{"compound": "amorphous oxide with a metal composition of In:Ga:Zn = 4:2:3", "system": "O atom (bonded to 3 In and 1 Ga; 2.78 Å from the defect) at an O vacancy holding one H (charge +1; as H on metal; the missing O was bonded to 3 In and 1 Zn; nearest metals In at 2.1 Å, In at 2.3 Å, Zn at 2.3 Å, In at 2.4 Å and Zn at 3.2 Å)", "method": "LAK on r²SCAN geometries", "remark": "such values missed their lab check; a learned potential made the glass", "oxygen-17 quadrupolar coupling C_Q [MHz]": 1.95}
{"compound": "AlEt2Cl adsorbed on hydroxylated α-Al2O3(0001), with 15.3 bridging OH per nm²", "system": "molecularly adsorbed at 0.73 per nm²", "method": "r²SCAN+rVV10", "remark": "not checked against measurements; counts from the monomer, though the vapour can be largely dimers", "E_ads (negative for stable adsorption) [eV]": -2.05}
{"compound": "Si(100)-(2×1), with one NH2 and one H on each dimer, and every NH2 on the same side of the row", "system": "etch step (*Si)2(*SiH)Si(NH2) + HCl(g) → (*Si)2(*SiH)SiCl + NH3(g) (HCl replacing NH2), 1.18 nm² cell", "method": "HSE06-D3(BJ)//r²SCAN+rVV10", "remark": "its k-points omit Γ, so the gap may be too wide; the saddle covers only a later part of the step", "computed E_g of the thin slab at the TS, surface states included [eV]": 2.01}
{"compound": "aqueous equilibrium N2H6²⁺ ⇌ N2H5⁺ + H⁺", "system": "ligand, in any protonation state: hydrazine", "method": "ωB97M-V/SMD//B3LYP-D4 with no outer waters and a literature proton hydration energy", "remark": "this method missed its lab check; the method's mean absolute error on like measurements is 3.0 log units", "acid dissociation constant (pKa) at 25 °C": -13.8, "standard molar Gibbs energy of reaction at 25 °C [kJ/mol]": -78.7}
{"compound": "GaSb (gallium antimonide)", "space_group": "F-43m", "system": "Bi substituting for Sb at the (110) antiphase boundary, defect charge of 0", "method": "HSE06 on r²SCAN geometries (VASP)", "remark": "not checked against measurements", "segregation energy at the site closest to the fault plane (negative = bound) [eV]": -0.068}
{"compound": "RhAl (rhodium aluminide)", "space_group": "Pm-3m", "system": "hydrogen atoms inserted at random interstitial positions, concentration of 11.8 per 100 host sites", "method": "GGA-PBEsol", "typical H–H nearest-neighbor distance [Å]": 2.87, "typical shortest H–Al distance for each H atom [Å]": 2.08, "typical shortest H–Rh distance for each H atom [Å]": 1.67, "typical Al–Al nearest-neighbor distance [Å]": 2.93, "typical shortest Al–Rh distance for each Al atom [Å]": 2.53, "typical Rh–Rh nearest-neighbor distance [Å]": 2.93}
{"compound": "Ti2N", "space_group": "P42/mnm", "system": "Ta migration by the vacancy mechanism, on Ti's site, paired with a vacancy of Ti", "method": "optB86b-vdW on r²SCAN geometries", "remark": "the same calculation in r2SCAN missed its lab check", "activation energy of diffusion at a fixed vacancy concentration [eV]": 2.80}
{"compound": "product complex of the gas-phase ligand exchange Al(CH3CH(CH3)O)(CH3)2 + AlH3 → AlH(CH3CH(CH3)O)(CH3) + AlH2(CH3)", "system": "spin singlet", "method": "ωB97X-D3(BJ)", "r(Al–C) of the scissile bond [Å]": 4.04, "Mayer bond order of the Al–C bond broken in the reaction": 0.00, "r(Al–H) of the scissile bond [Å]": 3.66, "Mayer bond order of the Al–H bond broken in the reaction": 0.00, "distance between the Al and H atoms that become bonded in the reaction [Å]": 1.59, "Mayer bond order of the Al–H bond formed in the reaction": 0.97}
{"compound": "the gas-phase reaction SbMe3 + NH3 → SbMe2(NH2) + CH4", "method": "CCSD(T)//PBE0-D3(BJ)", "remark": "not checked against measurements", "ΔH(298 K) of reaction [kJ/mol]": -15.2}
{"compound": "adsorbed CF3COOH on the Si0.5Ge0.5(100)-2×1 surface with singly H-terminated dimers (one H per dimer atom)", "system": "coverage 0.82 per nm², reacted: C2H2O2F3 (with H from the surface, on Si)", "method": "ωB97M-V//r²SCAN+rVV10", "remark": "not checked against measurements; one random arrangement of the alloy; other products may be lower", "energy change on reactive adsorption of the gas-phase molecule (negative if exothermic) [eV]": -1.63}
{"compound": "an isolated pair of neutral Co and Ru atoms", "system": "lowest electronic state found, relative to the separate atoms", "method": "scalar-relativistic r²SCAN", "remark": "not checked against measurements", "potential energy of interaction with the atoms 0.7 Å apart [eV]": 540.5, "potential energy of interaction with the atoms 0.8 Å apart [eV]": 303.5}
{"compound": "substitutional Zr on the Ti site at the (101)-oriented head-to-tail 90° domain wall of tetragonal PbTiO3", "system": "one defect per 89 Å² of domain wall, in charge state 0, at reduced coordinates (0.5, 0.5, 0.5) of the nonpolar parent cell", "method": "r²SCAN on r²SCAN+rVV10 geometries", "remark": "not checked against measurements; a lower bound", "largest overall uphill energy for the domain wall to get past the defect, easier of the two directions [eV]": 0.171, "overall DW propagation barrier across the defect site (harder direction) [eV]": 0.172, "total barrier to moving the same area of domain wall with no defect present [eV]": 0.047}
{"compound": "porous carbon-doped oxide (SiCOH) with a methyl-to-silicon ratio of 2:3 (Si27C18O45H54 supercell)", "system": "one CH4 molecule, lowest-energy interstitial site of one cell, centre 2.55 Å from the nearest pristine host atom, shortest nonbonded contact H···H 2.34 Å, static configuration", "method": "r²SCAN+rVV10", "remark": "the glass is a bond-switching model", "13th highest harmonic normal-mode frequency of the gas species with the glass network fixed [1/cm]": 120, "14th highest harmonic normal-mode frequency of the gas species with the glass network fixed [1/cm]": 70}
{"compound": "IrAl(110)/w-AlN(0001)/IrAl(110) heterostructure under short-circuit boundary conditions", "system": "8-cation-layer film, IrAl electrodes (CsCl structure) strained to the film's lattice, monodomain, sharp interfaces", "method": "LDA on r²SCAN+rVV10 geometries", "remark": "the same calculation in r2SCAN+rVV10 missed its lab check; the electrode is strained by up to 5.8%; sensitive to the k-mesh; includes any change in the interface's bonding", "electron barrier with polarization pointing away from the electrode minus that with it pointing toward the electrode [eV]": 0.02}
{"compound": "Co2Al5", "space_group": "P63/mmc", "method": "rev-vdW-DF2", "E_form [eV per atom]": -0.46, "expt.": "formation enthalpy -290 kJ/mol (experimental value quoted from de Boer et al.)"}
{"compound": "wurtzite-phase AlN(0001) layer between two platinum (111) contacts held at the same potential", "system": "film thickness 8 cation planes, face-centered cubic platinum strained in-plane to match the film, atomically sharp interfaces, single-domain state", "method": "RPBE on r²SCAN+rVV10 geometries", "remark": "the same calculation in HSE06 missed its lab check; an electrode reconstructed", "n-type SBH (polarization away from the interface) [eV]": 3.03, "electron SBH at the interface on the head side of the polarization vector [eV]": 3.02, "p-type SBH (polarization away from the interface) [eV]": 1.30, "p-type SBH (polarization into the interface) [eV]": 1.32}
{"compound": "wurtzite-phase AlN", "system": "(0001) film, +3% biaxial strain, single-domain", "method": "GGA-PBEsol", "remark": "not checked against measurements", "d33,eff of a clamped film along the film normal [pm/V]": 8.55}
{"compound": "bare Mo(110)", "system": "C atom (in C3H9Si; bonded to 3 H and Si, and to Mo of the surface; one of 2 alike) of reacted SiMe3Cl (split into C3H9Si (on Mo) and Cl (on Mo)), coverage 0.89 per nm²", "method": "PBEsol ΔSCF on r²SCAN+rVV10 geometries", "remark": "not checked against measurements; other products may be lower", "C 1s core-level shift relative to C bonded to 3 H and Si in gas-phase SiMe3Cl (adsorbate-free surface's work function added) [eV]": -1.45}
{"compound": "RuAl (ruthenium aluminide)", "space_group": "Pm-3m", "system": "freestanding (110) thin film (t = 1.9 nm), 9-atomic-layer slab, ordered O adsorption on the top side at a coverage of 7.9 × 10¹⁴ atoms/cm²", "method": "r²SCAN", "remark": "magnetic here, unlike the bulk, perhaps spuriously", "adsorption height of O relative to the highest film atom [Å]": 0.87, "shortest O(ads)–Al interatomic distance [Å]": 1.80, "shortest O(ads)–Ru interatomic distance [Å]": 2.15}
{"compound": "added zinc atom in amorphous SiOₓ at x = 1.75", "system": "charge q = +1, E_F − E_VBM = E_g/2, mean of the per-cell minimum-energy sites", "method": "PBEsol on r²SCAN geometries", "remark": "not checked against measurements; the glass is a bond-switching model", "solution energy relative to bulk Zn [eV]": 3.01, "dissolution energy with respect to a free Zn atom [eV]": 1.43}
{"compound": "a free-standing (0001) film of 7 cation layers cut from wurtzite (P63mc) ZnO", "system": "bare", "method": "r²SCAN+rVV10", "remark": "not checked against measurements", "interlayer separation Δz between cation planes 1 and 2 (plane 1 at the positive polar surface) [Å]": 2.502, "interlayer separation Δz between cation planes 2 and 3 (plane 1 at the positive polar surface) [Å]": 2.546, "interlayer separation Δz between cation planes 3 and 4 (plane 1 at the positive polar surface) [Å]": 2.545, "interlayer separation Δz between cation planes 4 and 5 (plane 1 at the positive polar surface) [Å]": 2.545, "interlayer separation Δz between cation planes 5 and 6 (plane 1 at the positive polar surface) [Å]": 2.548, "interlayer separation Δz between cation planes 6 and 7 (plane 1 at the positive polar surface) [Å]": 2.562}
{"compound": "reaction Ru(acac)* + O* → Ru(CH3C(O)CHC(CH2)O)* + OH* on Ru(10-15)", "system": "acac: acetylacetonate", "method": "harmonic transition-state theory on optB88-vdW//rev-vdW-DF2", "remark": "the same calculation in rev-vdW-DF2 missed its lab check on barriers", "log10 of the forward rate constant in s⁻¹ at 200 °C, per site at unit coverages": -2.3, "log10 of the forward rate constant in s⁻¹ at 300 °C, per site at unit coverages": 0.2, "log10 of the forward rate constant in s⁻¹ at 400 °C, per site at unit coverages": 2.0, "log10 of the reverse rate constant in s⁻¹ at 300 °C, per site at unit coverages": -1.7}
{"compound": "underdense amorphous InGaZnO4 of density 5.24 g/cm³", "system": "O atom (bonded to 1 In, 1 Ga and 2 Zn; 2.81 Å from the defect) at an O vacancy holding one H (charge +1; as H on metal; the missing O was bonded to 1 In, 2 Ga and 1 Zn; nearest metals Ga at 2.0 Å, Ga at 2.0 Å, Zn at 2.1 Å, In at 2.4 Å and Zn at 3.7 Å)", "method": "r²SCAN", "remark": "not checked against measurements; a learned potential made the glass; the structure isn't a minimum in HSE06; without the cell's charged background, about 0.2 eV higher per unit of positive charge; with the core hole its sign may differ", "ΔE_B(O 1s, initial state) with respect to the pristine-film O average [eV]": 0.60, "initial-state contribution to the O 1s binding energy shift, referenced to the same atom with no defect present [eV]": 0.30}
{"compound": "α-cristobalite SiO2(101) surface with 4.9 single silanol groups per nm²", "system": "C atom (in a molecule with no bond to the surface; bonded to 3 H and N; one of 4 alike) of intact adsorbed SiMe2(NMe2)2, θ = 0.61 nm⁻²", "method": "HSE06 ΔSCF on r²SCAN+rVV10 geometries", "remark": "not checked against measurements", "C 1s binding energy shift relative to C bonded to 3 H and one N in gas-phase SiMe2(NMe2)2 [eV]": 0.05}
{"compound": "TiN (100), bare", "system": "reaction Mo(cht)(CO)3 → MoC10H8O3* (in which its C bonds to the surface's N; Mo(cht)(CO)3 = tricarbonyl(cycloheptatriene)molybdenum), surface cell area 1.16 nm²", "method": "optB88-vdW//r²SCAN+rVV10", "remark": "r2SCAN+rVV10 missed its lab check on barriers", "ΔE‡ relative to the separated reactants [eV]": -0.77}
{"compound": "AsH(NCO)⁺ formation from gas-phase AsH2(NCO) (e⁻ + AsH2(NCO) → AsH(NCO)⁺ + H + 2e⁻)", "method": "B2GP-PLYP-D3(BJ)//ωB97X-D3(BJ)", "remark": "not checked against measurements", "thermochemical onset at 0 K [eV]": 11.36}
{"compound": "gaseous CoI(CO)3⁺", "system": "doublet, cation of: tricarbonyliodocobalt", "method": "ωB97X-D3(BJ)", "remark": "a ground state's spin is unsure", "Hirshfeld spin density on each carbonyl ligand": -0.01}
{"compound": "gaseous Zn(OiPr)2⁺", "system": "doublet, cation of: diisopropoxozinc", "method": "ωB97X-D3(BJ)", "Hirshfeld charge on Zn [e]": 0.71, "least positive Hirshfeld charge on one isopropoxo ligand [e]": -0.14, "most positive Hirshfeld charge on one isopropoxo ligand [e]": 0.44, "Zn Hirshfeld spin population": 0.02, "lowest Hirshfeld spin population on one isopropoxo ligand": 0.02, "highest Hirshfeld spin population on one isopropoxo ligand": 0.96}
{"compound": "gas-phase reaction HiPr-amd → CH3CH(CH3)NHC(CH3)NH + CH3CHCH2", "system": "HiPr-amd: N,N'-diisopropylacetamidine", "method": "ωB97M(2)//PBE0-D3(BJ)", "remark": "the same calculation in ωB97M-V missed its lab check on main-group barriers", "one-step enthalpy of activation, 298 K [kJ/mol]": 273.7}
{"compound": "freestanding (111)-oriented film of cubic ZrO2 (P-43m, 5 cation layers thick)", "system": "2 H2O adsorbed on each surface per 45 Å² cell", "method": "one-shot HSE06 on r²SCAN+rVV10 orbitals and geometries", "remark": "not checked against measurements; the film left that phase as it relaxed, and what it became depends on the search", "surface excess energy per unit area relative to the parent crystal and gaseous H2O at 0 K, averaged over both sides [J/m²]": 0.205, "energy with respect to the bulk monoclinic (P21/c) phase and isolated H2O at 0 K [meV per cation]": 184.2}
{"compound": "gas-phase dissociation BMe(NH2) → B(NH2) + CH3", "method": "PBE0-D3(BJ)//ωB97X-D3(BJ)", "remark": "not checked against measurements", "bond dissociation energy at 0 K [eV]": 3.19}
{"compound": "MoO2Br2 adsorbed on Si-terminated hexagonal MoSi2(10-11)", "method": "detailed balance with unit sticking on r²SCAN+rVV10//rev-vdW-DF2", "remark": "the same calculation in rev-vdW-DF2 missed its lab check on binding energies", "base-10 logarithm of the desorption rate constant in s⁻¹ at 200 °C": -22.2, "base-10 logarithm of the desorption rate constant in s⁻¹ at 300 °C": -15.1, "base-10 logarithm of the desorption rate constant in s⁻¹ at 400 °C": -10.2}